{"compound": "Mn-Ni compound Mn4Ni", "space_group": "#87", "system": "(001)-oriented surface", "method": "r2SCAN meta-GGA", "specific surface energy [J m-2]": 1.77}
{"compound": "SrSnNbN3", "space_group": "P-3m1", "method": "r2SCAN meta-GGA", "remark": "the magnetic order is undecided", "net magnetic moment μ [Bohr magnetons per atom]": 0.01}
{"compound": "Ge2MoN4", "space_group": "#194", "method": "r2SCAN meta-GGA", "ρ [g/cm^3]": 6.14, "decomposition energy ΔEd (compound minus competing phases) [meV/atom]": -40, "cohesive energy [eV atom⁻¹]": 4.99}
{"compound": "U2Os3Si", "space_group": "P63/mmc", "system": "(0001) surface", "method": "r2SCAN meta-GGA", "specific surface energy [J m-2]": 1.99}
{"compound": "Li2IrTeSe5", "space_group": "#14", "method": "r2SCAN meta-GGA", "ρ [g/cm^3]": 6.32, "decomposition energy ΔEd (compound minus competing phases) [meV/atom]": 62, "cohesive energy [eV atom⁻¹]": 3.37, "total density of states (TDOS) at EF [per eV per atom]": 0.39}
{"compound": "As2Te3", "space_group": "#161", "measured": "As2Te3 (C2/m): bulk modulus = 24 GPa (powder, high-pressure X-ray diffraction)", "method": "r2SCAN+D4", "incompressibility [GPa]": 14}
{"compound": "ZrTiMn3Ni", "space_group": "R3m", "method": "r2SCAN meta-GGA", "G-modulus [GPa]": 86, "Young's modulus E [GPa]": 205}
{"compound": "calcium fluoride (CaF2)", "space_group": "#12", "measured": "CaF2 (Fm-3m): volume = 13.59 Å³/atom (298 K, diffraction)", "method": "r2SCAN meta-GGA", "atomic volume [Å3/atom]": 16.6}
{"compound": "hafnium vanadium oxide (Hf3V2O8)", "space_group": "#13", "method": "HSE06 hybrid DFT", "calculated lowest direct bandgap [eV]": 2.68}
{"compound": "lead fluoride (PbF2)", "space_group": "#92", "measured": "PbF2 (Fm-3m): volume = 17.46 Å³/atom (diffraction)", "method": "r2SCAN meta-GGA", "atomic volume [Å3/atom]": 17.8}
{"compound": "Mn2GeTaSe6", "space_group": "#11", "method": "r2SCAN+rVV10", "atomic volume [Å3/atom]": 21.8}
{"compound": "BaMo4Sb12", "space_group": "Im-3", "system": "double counting: fixed, kelvin: 600", "method": "PBEsol+DMFT at 600 K with a fixed double counting", "relative DMFT spectral weight of the magnetic ions at the poorer gap edge (taken as 0 for no gap or a gap set by a wide band) [%]": 0.00}
{"compound": "mercury molybdenum selenide (HgMoSe2)", "space_group": "#187", "method": "r2SCAN+rVV10", "formation energy [eV atom⁻¹]": -0.52}
{"compound": "scandium zinc germanide (ScZn2Ge3)", "space_group": "#166", "method": "r2SCAN meta-GGA", "formation energy [eV atom⁻¹]": -0.19}
{"compound": "Ni4AlPSe4", "space_group": "#156", "method": "r2SCAN+rVV10", "formation energy [eV atom⁻¹]": -0.50}
{"compound": "barium zirconium phosphide (Ba5Zr2P3)", "space_group": "#2", "method": "r2SCAN meta-GGA", "ρ [g/cm^3]": 3.93, "decomposition energy ΔEd (compound minus competing phases) [meV/atom]": 53, "cohesive energy [eV atom⁻¹]": 4.10, "total density of states (TDOS) at EF [per eV per atom]": 0.30}
{"compound": "CaAl2HfO6", "space_group": "Pbcn", "method": "r2SCAN meta-GGA", "formation energy [eV atom⁻¹]": -3.45}
{"compound": "Lu8Zr2V2Mo3Fe15", "space_group": "R-3m", "method": "r2SCAN meta-GGA", "net magnetic moment μ [Bohr magnetons per atom]": 0.00}
{"compound": "LuMgTiH7", "space_group": "C2/m", "method": "r2SCAN+rVV10", "formation energy [eV atom⁻¹]": -0.49}
{"compound": "HB3O5", "space_group": "#4", "method": "HSE06 hybrid DFT", "calculated bandgap [eV]": 9.89}
{"compound": "manganese iron arsenide (MnFeAs2)", "space_group": "#26", "method": "r2SCAN meta-GGA", "ρ [g/cm^3]": 7.11, "decomposition energy ΔEd (compound minus competing phases) [meV/atom]": 52, "cohesive energy [eV atom⁻¹]": 3.63, "total density of states (TDOS) at EF [per eV per atom]": 0.40}
{"compound": "RbKS2", "space_group": "P-62m", "method": "GW (G0W0 from HSE06)", "calculated bandgap [eV]": 4.48}
{"compound": "AlAsO4", "space_group": "#113", "measured": "AlAsO4 (P3121): density = 3.25 g/cm³", "method": "r2SCAN meta-GGA", "ρ [g/cm^3]": 5.13, "decomposition energy ΔEd (compound minus competing phases) [meV/atom]": 21, "cohesive energy [eV atom⁻¹]": 5.12}
{"compound": "zinc tin phosphide (Zn3Sn3P4)", "space_group": "#115", "method": "r2SCAN+rVV10", "atomic volume [Å3/atom]": 21.9}